Calculated properties

* Al4N3P (Pm, #6), neutral N-site vacancy (site 2 of 3), calculated in a cell of 32 atoms: AM05 (remark: doubtful: the moment doesn't fit the electron count, so bands are partly filled on this k-mesh) total spin moment ms of the cell 0.611 Bohr magnetons, largest on-site spin moment 0.050 Bohr magnetons
* Pb4SnS2Se3 (R3m), P substituting for Se (site 3 of 3), 1 in 12: PET-MAD-S 1.6 (machine-learned potential) substitutional energy 1.21 eV
* Tl3NaBr4 (Cmmm, #65), neutral Na-site vacancy, 32-atom simulation cell, with respect to the elemental phases: r2SCAN formation enthalpy 3.51 eV
* BiInPt5 (P4/mmm, #123), neutral antisite Pt on the Bi sublattice, 28-atom simulation cell, with respect to the elemental phases: LDA (remark: doubtful: it includes the strain energy of another functional's geometry) formation enthalpy 1.42 eV
* Na3Fr2Br5(010) surface (C2/m, #12), thickness t = 9.3 Å: PBEsol conduction band minimum below the vacuum level 2.16 eV
* Fe4VTa (F-43m, #216), Ru replacing Fe, substitution level 1/16: PBEsol (remark: doubtful) electronic density of states near the Fermi level (within about 0.4 eV) 1.362 states/eV per atom, spin polarization around the Fermi energy -3.43 %, total spin moment ms of the cell 10.96 Bohr magnetons, largest on-site spin moment 1.057 Bohr magnetons
* AlGaPAs (P3m1, #156), Ge replacing P, substitution level 1/9: HSE06 theoretical max. energy gap near EF 1.694 eV, theoretical electronic gap between occupied and empty levels 0.000 eV
* In2NiPd9 (P4/mmm, #123), Ag replacing Pd (site 3 of 4), substitution level 1/18: PBEsol lattice constant a 3.973 Å, c lattice constant 11.43 Å, ⟨dNN⟩ (dopant site, 12-fold coordination) 2.805 Å, relative change in mean atomic volume 0.611 %
* RhCuNb10 (C2/m, #12): HSE06 atomic volume 17.0 Å³ per atom
* Zn2Sc (P6_3/mmc, #194): r2SCAN lattice constant a 5.219 Å, c lattice constant 8.404 Å [measured: a = 5.251, c = 8.477 Å (single crystal, single-crystal diffraction)]
* CsMo3Te3, (10-10) film, about 9 Å thick, with Rb for the outermost Cs: HISS (remark: doubtful: the k-mesh, or the interpolation on it, may be too coarse) E_vac − EF 3.36 eV
* AgCaF4(101) surface (I4_1/a, #88), thickness t = 9.9 Å: r2SCAN (remark: doubtful: the cells may differ in a second way, such as a distortion that only some of them made, so their differences needn't come from the stated change) surface energy σ 0.22 J/m²